First-principles data

formula & symmetry & system & observed & method & remark & average volume per atom [Å³ per atom] \\
\hline
AlTe2 & P-1 & - & - & r²SCAN+D3(BJ) & - & 33 \\
Fe₃In & #194 & spins parallel & - & DFT-PBEsol & - & 13 \\
Ca₂I₆Pb & #162 & - & - & rev-vdW-DF2 & - & 41 \\
BeCdHgSe₃ & #156 & +1% biaxial strain in the (0001) plane & - & PET-OMat-S (machine-learned potential) & - & 26 \\
Ti10Zn8GaGe & I4/mmm & - & - & DFT-PBEsol & - & 15 \\
AlAuS₂ & #160 & - & - & PET-MAD-S 1.6 (machine-learned potential) & - & 18 \\
C₃₁H₁₆Br₂N₉ & #2 & at 1.5 GPa & C31H16Br2N9 (P-1) at ambient pressure: volume 12.22 Å³/atom (293 K, diffraction) & PET-OMAD-S+D3(BJ) (machine-learned potential) & doubtful: the cell isn't fully relaxed & 10 \\
WC-type BRu & - & -0.8% uniaxial strain along [11-20] & - & OFR2 & - & 10 \\
Sr2Bi2O2Se3 & C2/m & -3% biaxial strain in the (001) plane & unstrained Sr2Bi2O2Se3 (P21/c): volume 24.33 Å³/atom (295 K, diffraction) & DFT-HSE06 & - & 24 \\
Heusler Co₂FeGa & - & at 3 GPa & Co2FeGa (Fm-3m) at ambient pressure: volume 11.80 Å³/atom (diffraction) & DFT-PBEsol & - & 11 \\
CoMn & #62 & - & - & HISS & - & 10 \\
Hf₄S₇Se₃Sn & #156 & +0.8% uniaxial strain along [11-20] & - & HSE06+D3 & - & 24 \\
Cs2CaZn2S4 & C2/m & -1% uniaxial strain along [010] & - & r²SCAN+D3(BJ)-ATM & - & 26 \\
AgInSeTe & #160 & +2.4% biaxial strain in the (0001) plane & - & TM & - & 31 \\
Bi₃O₂Pb₇ & #139 & - & - & DFT-r2SCAN & - & 28 \\
As₂Mg₆Mn & #189 & +1.5% uniaxial strain along [0001] & - & PET-OMat-S (machine-learned potential) & - & 20 \\